KLaRu2O6 [P4/mmm], +2.4% uniaxial strain along [001]
functional: GGA-PBE
remark: doubtful
magnetic moment: 0.3 μ_B/atom

CoNiSi₄ [C2/m], biaxially strained by +0.75% in the (001) plane
functional: GGA-PBEsol
calculated band gap E_g: 0.0 eV

Nb₂S₃Se [P3m1]
functional: PBE+D3(BJ)
volume: 19 Å³/atom

AlGa₂O₆Sc [R3]
functional: revPBE
calculated direct gap E_g,dir: 3.950 eV

LaScAl2O6 [P4/mmm]
functional: r²SCAN+D3(BJ)-ATM
wavenumber of the lowest-lying optical phonon at the Brillouin zone centre (negative if imaginary): -247.0 1/cm

H₂O (water) [P4₂nm], +1.2% axial strain in the [001] direction
functional: r²SCAN+D3(BJ)
lattice parameter c: 3.195 Å
crystallographic density D_x: 1.685 g/cc
nearest-neighbor distance averaged over all atoms: 0.984 Å
d_min(H–first shell): 0.984 Å
longest H–X distance (X = first-shell neighbor): 0.984 Å
average lateral strain: -0.466 %
measured: unstrained H2O (ice, P63/mmc): density 920 kg/m³ (solid)

W3GaN [Pm-3m], -3.6% uniaxial strain along [001]
functional: GGA-PBEsol
volume: 13 Å³/atom

HfO₆Pb₂Ti [P4/mmm]
functional: GGA-PBE
volume: 13 Å³/atom

CSi₅ [P3m1]
functional: PET-MAD-S 1.6 (machine-learned potential)
elastic stiffness coefficient c44: 60.76 GPa
ν (Hill average): 0.251
H_V (empirical estimate): 9.521 GPa
isotropic aggregate V_P: 8.653 km s⁻¹
isotropic aggregate V_S: 4.990 km s⁻¹
Debye temperature derived from elastic moduli: 645.9 K

HfO₈TiZr₂ [I4̄2m], -3% axial strain in the [100] direction
functional: GGA-PBEsol
orientationally averaged effective hole mass (harmonic average): 1.571 m₀
strain energy per atom: 10.84 meV atom⁻¹
longitudinal stress in uniaxial tension (+) or compression (−): -10.37 GPa

In3SbTe6 [R3m], on the lattice of Bi3SbTe6
functional: PBE+D3(BJ)
nearest-neighbor distance averaged over all atoms: 2.997 Å
⟨d_NN⟩ (In site, 6-fold coordination): 3.061 Å

HfGeO₄ (hafnium germanate) [Cmmm]
functional: revPBE
calculated direct gap E_g,dir: 1.426 eV

Ba₂In₂O₅ (barium indate) [Ima2], +0.5% axial strain in the [001] direction
functional: GGA-PBE
strain energy per atom: 0.123 meV atom⁻¹
longitudinal stress in uniaxial tension (+) or compression (−): 0.543 GPa

Ba2PCl [R-3m], +3% uniaxial strain along [1-100]
functional: LDA
lattice parameter c: 21.46 Å
crystallographic density D_x: 4.306 g/cc
nearest-neighbor distance averaged over all atoms: 3.159 Å
d_min(P–first shell): 3.121 Å
longest P–X distance (X = first-shell neighbor): 3.152 Å
average lateral strain: -1.030 %
measured: unstrained Ba2PCl (R-3m): a = 4.631, c = 22.71 Å (diffraction); unstrained Ba2PCl (anti-α-NaFeO2 type, R-3m): density 4.01 g/cm³

CuYCl4 [P2/m]
functional: PBE+D3(BJ)
remark: without LO-TO splitting
ω_max(Γ): 274 1/cm

C₃Si₂Sn [P6₃mc]
functional: GGA-PBEsol
volume: 12 Å³/atom

Al₂LaO₆Y [P3̄m1]
functional: SevenNet-l3i5 (machine-learned potential)
elastic stiffness coefficient c44: 111.1 GPa
ν (Hill average): 0.345
isotropic aggregate V_P: 6.827 km s⁻¹
isotropic aggregate V_S: 3.323 km s⁻¹
Debye temperature derived from elastic moduli: 474.1 K

Ga2Al3P4As [R3m]
functional: GGA-PBEsol
crystallographic density D_x: 3.346 g/cc
nearest-neighbor distance averaged over all atoms: 2.372 Å
a-axis lattice constant: 3.889 Å
lattice parameter c: 47.64 Å
⟨d_NN⟩ (Ga site, 4-fold coordination): 2.381 Å

CdO₈Ta₂Zr [Cm]
functional: GGA-PBE
calculated direct gap E_g,dir: 3.381 eV

Al₅As₆Ga₂InSb₂ [Pm]
functional: SCAN
calculated band gap E_g: 0.9 eV

Al₂As₃Ga [I4̄m2], biaxially strained by -1% in the (001) plane
functional: GGA-PBE
remark: doubtful
one-third of the trace of the high-frequency dielectric tensor: 10.96

Sc3Ti2N3O4 [I-4m2]
functional: GGA-PBEsol
orientationally averaged effective hole mass (harmonic average): 0.385 m₀

Hf₄N₅Zr [I4/mmm]
functional: r²SCAN
near-Fermi-level density of states (DOS, window half-width ≈ 0.2 eV): 0.289 states/eV per atom

SnGe2Se3 [C2/m], +2.25% biaxial strain in the (010) plane
functional: MACE-MPA-0 (machine-learned potential)
strain energy per atom: 6.901 meV atom⁻¹
avg. in-plane stress (+ = tension): 1.867 GPa